## SnSe (Cmc21)
HSE06 results
calculated smallest direct gap: 1.109 eV
expt.: SnSe (orthorhombic, Pnma): smallest direct gap = 1.2 eV (300 K)

## NaK3ZrSe4 (No. 215), same cell size and shape as NaAg3ZrSe4
LDA+SOC results
calculated smallest direct gap: 1.460 eV

## MgCu2In2S5 (No. 8)
HSE06 results
calculated smallest direct gap: 1.309 eV

## CaBiAsO6 (No. 149)
BEEF-vdW results
calculated smallest direct gap: 1.681 eV

## Cs2PdS2 (No. 71)
HSE06 results
calculated smallest direct gap: 2.634 eV
directionally averaged hole effective mass (harmonic mean): 1.243 m₀

## rock-salt CdS (Fm-3m), +3% uniaxial strain along [001]
DD-RSH-CAM results
calculated smallest direct gap: 2.651 eV
expt.: unstrained CdS (wurtzite, P63mc): band gap = 2.42 eV (at Γ)

## CsLiZrBr4Cl2 (No. 5)
HSE06 results
calculated smallest direct gap: 4.249 eV

## GaBNAs (No. 187), (0001) biaxial strain, ε = +1%
evGW@r²SCAN results
calculated smallest direct gap: 0.617 eV

## HgZn3S3Te (No. 156)
r²SCAN0 results
calculated smallest direct gap: 1.634 eV

## gallium vanadate (No. 13)
DD-r²SCANH+SOC results
calculated smallest direct gap: 3.104 eV

## CaAuO2 (No. 12), same cell size and shape as SrAuO2
HSE06 results
calculated smallest direct gap: 2.646 eV

## CsRbZnSe (No. 216), same cell size and shape as CsRbZnTe
revM11 results
calculated smallest direct gap: 6.775 eV

## LiCdInSe3 (No. 8), (001) biaxial strain, ε = +2.4%
M05-2X results
calculated smallest direct gap: 4.191 eV

## BSi2As (No. 122), (100) biaxial strain, ε = +0.5%
HSE06 results
calculated smallest direct gap: 0.610 eV
energy relative to the unstrained structure: 0.597 meV atom⁻¹
average in-plane stress (tensile positive): 1.176 GPa

## MgCd2ZnO4 (R3m)
HSE06 results
calculated smallest direct gap: 1.489 eV

## TlSiP (No. 160)
TASK results
calculated smallest direct gap: 0.299 eV

## CuNbO3 (No. 12), biaxially strained by +2% in the (001) plane, cell otherwise fixed
r²SCANh results
calculated smallest direct gap: 1.953 eV
energy relative to the unstrained structure: 4.893 meV atom⁻¹
average in-plane stress (tensile positive): 2.839 GPa
expt.: unstrained CuNbO3 (C2/m): smallest direct gap = 2.09 eV (powder, diffuse reflectance)

## MgB2C2 (No. 58)
HISS results
calculated smallest direct gap: 3.086 eV

## BaAl2Te4 (Cccm)
HSE06 results
calculated smallest direct gap: 2.455 eV

## RbK4AuP2 (No. 166)
HSE06 results
calculated smallest direct gap: 2.030 eV

## BeNa2I3Br (No. 8), same cell size and shape as BeAg2I3Br
mTASK results
calculated smallest direct gap: 7.068 eV

## Cs2Pd2PtSe4 (No. 69), (010) biaxial strain, ε = -1.5%
HLE17 results
calculated smallest direct gap: 1.363 eV

## Ba2LaTaO6 (R-3), -1% biaxial strain in the (0001) plane
HSEsol results
calculated smallest direct gap: 5.172 eV

## RbTlSn2Cl6 (No. 146)
DD-RSH-CAM+SOC results
calculated smallest direct gap: 3.757 eV

## Al6P5As (Pmm2), on the lattice of Ga6P5As
HSE06 results
calculated smallest direct gap: 2.110 eV

## In7PAs6 (No. 160), -2% axial strain in the [11-20] direction
r²SCAN results
remark: doubtful: the gap is so narrow that the bands may be crossed or inverted
calculated smallest direct gap: 0.112 eV

## SrGaAs (No. 156)
HSE06 results
calculated smallest direct gap: 0.914 eV

## Zn3Al2S5Se (No. 146), (0001) biaxial strain, ε = -0.5%
r²SCAN results
calculated smallest direct gap: 2.989 eV

## chalcopyrite copper aluminum sulfide (No. 122), (110) biaxial strain, ε = +1.5%
HSE06 results
calculated smallest direct gap: 3.045 eV
energy relative to the unstrained structure: 3.904 meV atom⁻¹
average in-plane stress (tensile positive): 2.215 GPa
expt.: unstrained CuAlS2 (chalcopyrite, I-42d): band gap = 3.5 eV (298 K)

## In2BP3 (I-4m2), -1% biaxial strain in the (001) plane
M11 results
calculated smallest direct gap: 5.511 eV

## Pb2BiNbO6 (No. 146)
N12-SX results
calculated smallest direct gap: 3.704 eV

## CsNaPH (P3m1)
HSE06 results
calculated smallest direct gap: 2.026 eV
directionally averaged hole effective mass (harmonic mean): 1.383 m₀